HSE12s gives CoMo3 (space group #223) (remark: doubtful) a V/N of 14.8 Å3/atom.
PET-OMAD-S (machine-learned potential) gives MoSi6Ti2 (space group #21) a Voigt–Reuss–Hill shear modulus of 111.8 GPa, a polycrystalline Young's modulus (Hill) of 270.6 GPa, a VRH Poisson's ratio of 0.210, a polycrystalline longitudinal elastic wave velocity v_l of 7.886 km s⁻¹, a polycrystalline transverse sound velocity of 4.777 km s⁻¹ and an elastic Debye temperature θ_D of 659.0 K.
HSE06 gives PtCoO2 (space group R-3m) (+0.75% shear strain between [0001] and [11-20]) a computed VBM–CBM gap of 0.00 eV. Experimentally, unstrained PtCoO2 (delafossite 3R, R-3m) has a band gap of 0 eV (metallic, no gap).
PBEsol gives ordered GaAs0.5P0.5 (space group #8) a V/N of 21.3 Å3/atom.
r²SCAN predicts that CoTa5 (space group #65) has a lowest ω_opt(Γ) (< 0 if imaginary) of 110.8 cm^-1.
optB88-vdW predicts that GaMgRhZn (space group #216) (remark: without LO-TO splitting) has a maximum zone-center phonon frequency (no LO-TO splitting) of 297 cm^-1.
LDA predicts that BaSrMgP2 (space group Cm) has an electron effective mass of 0.41 m₀.
r²SCAN gives Heusler HfRu2Sn (space group Fm-3m) a VRH Poisson's ratio of 0.265, a polycrystalline longitudinal elastic wave velocity v_l of 5.506 km s⁻¹, a polycrystalline transverse sound velocity of 3.115 km s⁻¹ and an elastic Debye temperature θ_D of 406.1 K.
PBEsol predicts that CrMo3V4 (space group #69) has a V/N of 13.6 Å3/atom.
HSE06 predicts that CuRu (space group #38) has an electronic density of states near the Fermi level (within about 0.2 eV) of 0.614 states/eV per atom.
PBEsol+D3 predicts that AsB2P (space group #122) (-1.5% axial strain in the [110] direction) has a computed direct gap E_g,dir of 1.097 eV.
PBEsol predicts that Lu2S (space group #186) has a stiffness matrix element C33 of 128.8 GPa, a stiffness matrix element C44 of 38.66 GPa, a direction-averaged Drude plasma frequency of 2.178 eV, an ab-plane unscreened plasma frequency of 2.054 eV, an intraband plasma frequency ω_p (E ∥ c) of 2.406 eV and a direction-averaged ρλ of 25.86 10⁻¹⁶ Ω m².
r²SCAN gives ordered Cd0.2Hg0.8Te (space group #82) a V/N of 35.5 Å3/atom.
LDA predicts that GaNiSn (space group #216) has an enthalpy of formation of -0.33 eV per atom.
PBEsol predicts that C2Ta2V (space group #166) has a ρλ figure of merit for c-axis transport of 10.47 10⁻¹⁶ Ω m².
PBEsol gives MnP-type NiSi (space group Pnma) an electronic density of states near the Fermi level (within about 0.4 eV) of 0.270 states/eV per atom.